{"compound": "GaAlO₃", "space_group": "R3c", "experiment": "GaAlO3 (alloy, R-3c): band gap 6.45 eV (film, XPS energy-loss onset)", "method": "BLYP", "computed band-gap energy [eV]": 4.0}
{"compound": "VWO₅", "space_group": "Pmn2₁", "system": "(001) biaxial strain, ε_∥ = +2.4%, ε_⊥ = 0", "method": "r2SCAN meta-GGA", "computed band-gap energy [eV]": 0.5}
{"compound": "ordered MoS₀.₅Se₁.₅", "space_group": "P6̄m2", "method": "PBE0", "computed band-gap energy [eV]": 1.5}
{"compound": "monoclinic TiO", "method": "r2SCAN meta-GGA", "computed band-gap energy [eV]": 0.0}
{"compound": "wurtzite SiC", "experiment": "band gap 3.3 eV (2H, 298 K, indirect, approximate)", "method": "DFT-LDA", "computed band-gap energy [eV]": 2.2}
{"compound": "HfSSe", "system": "sheet", "method": "HSE06 hybrid DFT", "computed band-gap energy [eV]": 1.4}
{"compound": "CrTiHfN3", "space_group": "P3m1", "system": "-2.4% uniaxial strain along [0001]", "method": "GGA-PBEsol", "computed band-gap energy [eV]": 0.0}
{"compound": "LiCrO₂", "space_group": "C2/m", "method": "GGA-PBEsol", "computed band-gap energy [eV]": 1.2}
{"compound": "ordered Zr₀.₇₅Ti₀.₂₅O₂", "space_group": "P4̄m2", "system": "external pressure of 10 GPa", "method": "GW (G0W0 from PBE)", "computed band-gap energy [eV]": 3.9}
{"compound": "Pb₂HfTiO₆", "space_group": "Pmm2", "system": "uniaxial [010] strain of +1.5%, laterally clamped", "method": "GGA-PBE", "computed band-gap energy [eV]": 2.4}
{"compound": "GaAlAsSb", "space_group": "P3m1", "method": "GGA-PBE", "computed band-gap energy [eV]": 0.1}
{"compound": "MoS₂", "system": "sheet, in-plane uniaxial ε = +1.5%, ⊥ shortest lattice translation, other dimensions kept constant", "method": "HSE06 hybrid DFT", "computed band-gap energy [eV]": 2.0}
{"compound": "fluorite TiO₂", "experiment": "TiO2 (phase not stated): band gap 3.03 eV (300 K)", "method": "GW (G0W0 from PBEsol)", "computed band-gap energy [eV]": 2.4}
{"compound": "NaLaTi₂O₆", "space_group": "P4/mmm", "method": "r2SCAN meta-GGA", "computed band-gap energy [eV]": 2.4}
{"compound": "Lu₂TaNbO₈", "space_group": "Immm", "method": "HSE06@PBE", "computed band-gap energy [eV]": 4.4}
{"compound": "CsCrP₂Se₇", "space_group": "C2", "system": "uniaxial [100] strain of +1%, laterally clamped", "method": "GGA-PBE", "computed band-gap energy [eV]": 0.7}